compound & symmetry & case & method & remark & result & measured \\
\hline
C8O4Te2 & Pca21 & - & TASK & - & direction-averaged hole mass m_h (harmonic mean) 2.190 m_0 & - \\
hexagonal FeGe & P6/mmm & - & MACE-MPA-0 (machine-learned potential) & - & cell volume per atom 14.2 Å^3/atom & FeGe (P213): volume = 12.89 Å³/atom (diffraction) \\
GaInBi2 & Ama2 & - & PET-OMAD-S (machine-learned potential) & - & softest optical mode frequency at q = 0 (negative if unstable) 15.62 1/cm & - \\
TiPt2S2Se4 & P3m1 & - & rev-vdW-DF2 & - & cell volume per atom 20.4 Å^3/atom & - \\
Mg5BeNiS8 & Immm & - & HSE06 & doubtful & CBM effective mass 0.49 m_0 & - \\
Pt6InGe & Fmmm & - & BEEF-vdW & - & near-Fermi-level density of states (DOS, window half-width ≈ 0.2 eV) 0.687 states/eV per atom & - \\
ZrTiTe4 & P2/m & -1% uniaxial strain along [001] & LDA & - & energy relative to the unstrained structure 0.675 meV per atom; uniaxial stress (+ tensile, − compressive) -0.828 GPa & - \\
LuF3 & P63/m & lattice fixed to that of NpF3 & HSE06 & - & theoretical lowest direct band-gap energy E_dir 9.135 eV & - \\
BaSrHf2O6 & P4/mmm & - & mBJ & doubtful & direction-averaged hole mass m_h (harmonic mean) 1.488 m_0 & - \\
ZnCoAl4O8 & F-43m & - & PBEsol & - & direction-averaged hole mass m_h (harmonic mean) 4.087 m_0; VRH shear modulus G 98.41 GPa; Young's modulus (Voigt–Reuss–Hill average) 254.3 GPa; single-crystal elastic constant C11 287.9 GPa; single-crystal elastic constant C12 161.5 GPa; single-crystal elastic constant C44 132.5 GPa & - \\
Sr2Si3O8 & C2/m & - & ωB97X & - & strong-absorption edge at α = 10 × 10⁴ cm⁻¹ 11.73 eV; optical reflectivity at a wavelength of 589 nm 4.895 %; RI at 589 nm 1.568; optical extinction coefficient at a wavelength of 589 nm 0.000; RI at 193 nm 1.623; optical extinction coefficient at a wavelength of 193 nm 0.000 & - \\
SrRuO3 & P63mc & at a pressure of 5 GPa & PBEsol & - & near-Fermi-level density of states (DOS, window half-width ≈ 0.2 eV) 0.656 states/eV per atom & - \\
Hf3AlN & Cmcm & - & PBEsol & - & bulk modulus B 161 GPa & Hf3AlN (phase not stated): bulk modulus = 149 GPa (ceramic) \\
WRu3FeSi5 & P4mm & - & PBEsol & - & softest optical mode frequency at q = 0 (negative if unstable) 68.11 1/cm & - \\
PtPd3P & C2/m & +2% (001) biaxial strain & r2SCAN & - & a-axis lattice constant 7.963 Å; unit-cell edge length b 8.026 Å; unit-cell parameter c 5.250 Å; density ρ 11.68 g/cm3; relative change in the (001) interplanar spacing -1.596 % & - \\
Ti6Nb3FeRu2 & Cmmm & -1.5% [100] uniaxial strain & r2SCAN & - & maximum distance from Ru to its first-shell neighbors 2.678 Å; mean transverse normal strain 0.682 % & - \\
CoSbTe & Pmn21 & - & r2SCAN & - & near-Fermi-level density of states (DOS, window half-width ≈ 0.2 eV) 0.285 states/eV per atom & - \\
K2SrCd2Te4 & C2/m & - & LDA & doubtful & direction-averaged hole mass m_h (harmonic mean) 0.642 m_0 & - \\
Ti3Ir & Fm-3m & - & r2SCAN+SOC & not the ground state & theoretical band gap E_g 0.00 eV & Ti3Ir (A15, Pm-3n): band gap = 0 eV (a metal, no gap) \\
NpNi2 & R-3m & +0.5% uniaxial strain along [0001] & r2SCAN & - & theoretical band gap E_g 0.00 eV & - \\
Sc3Cu2Zn & P4/mmm & - & SG4 & - & cell volume per atom 17.2 Å^3/atom & - \\
Mo16AgAu & C2/m & - & HSE12 & - & near-Fermi-level density of states (DOS, window half-width ≈ 0.4 eV) 0.595 states/eV per atom & - \\
MoSn2S2Se4 & P3m1 & at a pressure of 1.5 GPa & HSE06 & - & near-Fermi-level density of states (DOS, window half-width ≈ 0.2 eV) 0.083 states/eV per atom & - \\
Bi12HfO20 & I23 & - & MACE-MPA-0 (machine-learned potential) & - & VRH shear modulus G 25.71 GPa; Young's modulus (Voigt–Reuss–Hill average) 64.69 GPa; single-crystal elastic constant C11 95.56 GPa; single-crystal elastic constant C12 19.13 GPa; single-crystal elastic constant C44 19.62 GPa; ν_H 0.258 & - \\
Hf3Co8Cu & R3m & - & rMS-RPBEl & - & near-Fermi-level density of states (DOS, window half-width ≈ 0.4 eV) 0.868 states/eV per atom; spin polarisation near the Fermi level -30.93 %; highest spin magnetic moment among all atomic sites 1.302 μB & - \\
In3Se4 & R-3m & - & BEEF-vdW & - & near-Fermi-level density of states (DOS, window half-width ≈ 0.2 eV) 0.183 states/eV per atom & - \\
DyHgPb & F-43m & - & r2SCAN & - & E_f -0.31 eV per atom & - \\
Zr3Ga & Pm-3m & - & r2SCAN & - & bulk modulus B 105 GPa & - \\
ScAg3As2O8 & C2/m & +1.6% (100) biaxial strain & v2-sregTM & - & CBM effective mass 0.38 m_0 & - \\
Zn2SnSiP4 & I-4 & - & HSE06 & - & softest optical mode frequency at q = 0 (negative if unstable) 96.04 1/cm & - \\
CoPt5 & P4/mmm & - & LDA & - & net magnetic moment μ 0.43 μB/atom & - \\
V6NiSi & Pm-3 & - & SevenNet-l3i5 (machine-learned potential) & - & polycrystalline longitudinal sound velocity 6.354 km/s; v_t (polycrystal) 2.960 km/s; Debye temperature from elastic constants 424.3 K & - \\